Calculated properties

formula  space group  system  lab value  theory  cell volume per atom [Å3/atom]
Cr₂Nb₂CN  P4mm, tetragonal  -1.5% uniaxial deformation along [100]  -  DFT-PBEsol  11.0
LaCoNi2B  Imma  -  -  DFT-PBE  14.4
Mo₄SSe₅Te₂  P3m1, trigonal  under biaxial strain of +1.6% in the (0001) plane  -  PBE+D3(BJ)  20.9
LiHTa₂O₆  R3, rhombohedral  under 10 GPa pressure  -  DFT-PBE  9.4
rock-salt YN  -  -3% uniaxial deformation along [110]  unstrained YN (Fm-3m): volume = 14.50 Å³/atom (diffraction)  MACE-MPA-0 (machine-learned potential)  14.6
PbSiGe2  Pmm2  -1.6% uniaxial strain along [100]  -  PET-MAD-S 1.6 (machine-learned potential)  26.4
TiCdO₃  R3̄c, rhombohedral  -  TiCdO3 (Pna21): volume = 11.03 Å³/atom (diffraction)  SevenNet-0 (machine-learned potential)  11.5
Zr2Ti3N5  I4/mmm  -0.75% biaxial strain in the (001) plane  -  RPBE  10.8
WMoS3Se  P3m1  +2.4% biaxial strain in the (0001) plane  -  PET-OMat-S+D3(BJ) (machine-learned potential)  18.8
SnTiSr₂O₆  Fm3̄m, cubic  -  -  DFT-r2SCAN  12.7
CdZnSeTe  R3m  -2.4% biaxial strain in the (10-10) plane  -  DFT-PBE  29.3
Ta₅P₆  P6₃/mcm, hexagonal  -  -  PET-OMAD-S (machine-learned potential)  16.1